Al2Ga4P3As3 (P3m1, No. 156)
functional: r2SCAN
length of lattice vector a: 3.923 Å
lattice constant c: 19.40 Å
calculated density: 4.179 g cm⁻³
average distance from each atom to its closest neighbor: 2.398 Å
minimum distance from As to its nearest neighbors: 2.422 Å
maximum first-shell bond length around arsenic: 2.460 Å

ordered Mg0.5Zn0.5SnO3 (R3, No. 146), biaxially strained by -1% in the (0001) plane
functional: PET-OMat-S (machine-learned potential)
V/N: 11.7 Å^3/atom

ZrW3GeSi7 (I4mm, No. 107), with the lattice vectors of W3MoGeSi7
functional: r2SCAN
electronic DOS in a window of about ±0.4 eV centered on the Fermi energy: 0.238 states/eV per atom

LiCNi3 (Pm-3m)
functional: MACE-MPA-0 (machine-learned potential)
compression modulus: 167 GPa

rubidium indium hafnium oxide (RbInHf2O6) (I-42m, No. 121), pressurized to 4 GPa
functional: PBE
length of lattice vector a: 5.641 Å
lattice constant c: 8.232 Å
calculated density: 8.282 g cm⁻³
average distance from each atom to its closest neighbor: 2.167 Å
average nearest-neighbor distance at the 6-coordinate Hf site: 2.091 Å

TaSi7C8 (R3m, No. 160)
functional: PET-OMat-S (machine-learned potential)
compression modulus: 204 GPa

Gd2Fe15Ga2C3 (R-3m)
functional: PBE+U
largest atomic spin magnetic moment: 6.990 μB

ordered TaW0.5Mo0.5P2 (Pmm2, No. 25), under uniaxial strain of +1% in the [100] direction
functional: PET-OMAD-S (machine-learned potential)
E_strain: 0.864 meV per atom
σ_uniaxial (tensile > 0): 1.863 GPa

barium hafnium chromium oxide (BaHfCr2O7) (Imma, No. 74)
functional: HSE06
largest atomic spin magnetic moment: 1.879 μB

AuBO2 (P3m1, No. 156)
functional: r2SCAN
remark: without LO-TO splitting
highest phonon wavenumber at q = 0 (without LO–TO splitting): 1511 cm⁻¹

PtCu3 intermetallic (P-6m2, No. 187)
functional: MACE-MPA-0 (machine-learned potential)
heat of formation: -0.06 eV atom⁻¹
experiment: PtCu3 (Pm-3m): formation enthalpy -43.2 kJ/mol

NaAu2 intermetallic (Fd-3m, No. 227)
functional: MACE-MPA-0 (machine-learned potential)
polycrystalline shear modulus in the Voigt-Reuss-Hill approximation: 21.82 GPa
E_VRH: 58.10 GPa
C11: 77.55 GPa
C12: 47.50 GPa
C44: 28.01 GPa
Poisson's ratio νH in the Hill approximation: 0.332

rutile SnO2 (P42/mnm)
functional: AM05
remark: without LO-TO splitting
highest phonon wavenumber at q = 0 (without LO–TO splitting): 717 cm⁻¹
experiment: highest zone-centre phonon 781 cm⁻¹ (Raman)

B2 AlCo, pressurized to 6 GPa
functional: AM05
electronic DOS in a window of about ±0.2 eV centered on the Fermi energy: 0.385 states/eV per atom
mean Fermi speed: 3.056 10⁵ m/s

In3N2As (Imm2, No. 44)
functional: PBE+D4
heat of formation: 0.06 eV atom⁻¹

Tl2TeCl6 (Fm-3m, No. 225), +2% [001] uniaxial strain, lateral dimensions fixed
functional: PBE
calculated Eg: 2.22 eV

MnZn (Pm-3m)
functional: WC
heat of formation: 0.09 eV atom⁻¹

PdNi6 (R-3)
functional: MACE-MPA-0 (machine-learned potential)
compression modulus: 202 GPa

hafnium niobium vanadium oxide (HfNbV2O8) (P2, No. 3), spins antiparallel between neighbouring (001) planes
functional: PBE
largest atomic spin magnetic moment: 1.159 μB
ΔE with respect to the FM-initialized state: 119.2 meV per V atom

titanium hafnium vanadium silicide (Ti2HfVSi8) (C222, No. 21)
functional: LAK
calculated Eg: 0.00 eV

HfO2 (P42/nmc), +1.5% biaxial strain in the (001) plane, other dimensions held
functional: PBE
softest optical mode frequency at q = 0 (negative if unstable): -63.89 cm⁻¹
average high-frequency dielectric constant: 5.034
experiment: unstrained HfO2 (phase not stated): electronic permittivity 4 (refractive index squared)

InGaSeTe (Fmmm), +2.25% biaxial strain in the (001) plane
functional: r2SCAN
length of lattice vector a: 6.733 Å
length of lattice vector b: 12.02 Å
lattice constant c: 11.70 Å
calculated density: 5.485 g cm⁻³
average distance from each atom to its closest neighbor: 2.729 Å
minimum distance from Ga to its nearest neighbors: 2.443 Å

ordered Cd0.5Mg0.5S0.5Se0.5 (P3m1, No. 156)
functional: r²SCAN+D3(BJ)
V/N: 25.3 Å^3/atom

hexagonal close-packed Mo
functional: PBE+SOC
V/N: 16.2 Å^3/atom
experiment: Mo (Im-3m): volume 15.58 Å³/atom (diffraction)